Calculated properties

- Ni2Cs3O4 (F222): PBE+U net moment 0.06 μB/atom
- FeCr5Se3Te3 (P3m1), -1.5% biaxial strain parallel to (0001), zero out-of-plane strain: DFT (PBEsol) net moment 1.43 μB/atom
- NiCoW4 (R-3m): DFT (PBE) net moment 0.17 μB/atom
- Fe2RuBiO6 (R3): WC net moment 0.10 μB/atom
- SnCoBaTe4 (I-4): DFT (PBE) net moment 0.43 μB/atom
- Co2Cu3Li8O10 (Cm): DFT (r2SCAN) net moment 0.04 μB/atom
- NiPdCo6 (Pm): LAK net moment 1.55 μB/atom
- Na4CuPdF8 (P-1), +2.4% biaxial strain in the (001) plane: r2SCAN+D3(BJ)-ATM net moment 0.07 μB/atom
- Pt8Ni5Fe3 (Amm2): DFT (PBEsol) net moment 0.93 μB/atom
- manganese telluride (MnTe) (R-3m): DFT (PBEsol) net moment 0.00 μB/atom
- monoclinic MnSb2S4 (C2/m), (001) in-plane biaxial strain of -1.5%: r2SCAN+rVV10 net moment 0.71 μB/atom
- In2FeRu (P4/mmm), at 6 gigapascals: DFT (r2SCAN) (remark: doubtful) net moment 0.59 μB/atom
- rutile VO2 (P42/mnm): revTPSS net moment 0.33 μB/atom
- V3Cu3O8 (R-3m): PBE+U net moment 0.14 μB/atom
- WVO5 (I4mm): DFT (PBEsol) net moment 0.00 μB/atom
- MoTaV2O8 (Cmmm), uniaxially strained by -0.75% along [100]: DFT (PBE) net moment 0.40 μB/atom
- FeNi (R-3m): DFT (LDA) net moment 1.48 μB/atom; vs experimental value: FeNi (alloy, Fm-3m): saturation moment per atom 1.64 μB (magnetic induction)
- Fe7Si4 (P-6m2): DFT (LDA) net moment 0.87 μB/atom
- Mn12Sc2P7 (P-6): DFT (PBE) net moment 0.90 μB/atom
- NiScLaO4 (I4mm): DFT (PBEsol) net moment 0.06 μB/atom
- M′-neodymium tantalate: DFT (PBEsol) net moment 0.50 μB/atom
- Ni2Cr2Rb2O7 (P-31m): PBE+U net moment 0.00 μB/atom
- Co3RuNb2 (P63/mmc): DFT (r2SCAN) net moment 0.75 μB/atom
- La2ScTiO6 (P4/mmm): DFT (PBEsol) (remark: doubtful) net moment 0.01 μB/atom
- FeCrO3 (R3c), (0001) in-plane biaxial strain of -1%: DFT (PBE) net moment 0.00 μB/atom
- cubic VCaO3 (Pm-3m), at 3 gigapascals: DFT (PBE) (remark: doubtful) net moment 0.07 μB/atom
- VHfO4 (P21/c), uniaxially strained by +1.6% along [010]: DFT (PBE) net moment 0.17 μB/atom
- chromium oxybromide (CrOBr), 2D form, with the lattice vectors of CrOCl: DFT (r2SCAN) net moment 1.00 μB/atom
- SnRuBa2O6 (P4/mmm): DFT (PBE) (remark: doubtful) net moment 0.16 μB/atom
- Fe2Co2Pd3Ni (P2/m): WC net moment 1.41 μB/atom
- NiPt2Fe (P4/mmm), uniaxially strained by +1% along [001]: DFT (PBEsol) net moment 1.16 μB/atom
- AuFeV2 (P4/mmm), at 12 gigapascals: DFT (PBEsol) (remark: doubtful) net moment 0.15 μB/atom